4H-SnS2, +2% strain applied along the [11-20] axis by DD-r2SCANH => calculated band gap 2.32 eV; vs observed: unstrained SnS2 (4-layer polytype, P63mc): band gap = 2.22 eV (optical absorption)
tetragonal Hf2La2O5Se2 (I4/mmm, tetragonal), biaxial ε_∥ = -1.5%, (001) plane by HSE06 => calculated band gap 2.66 eV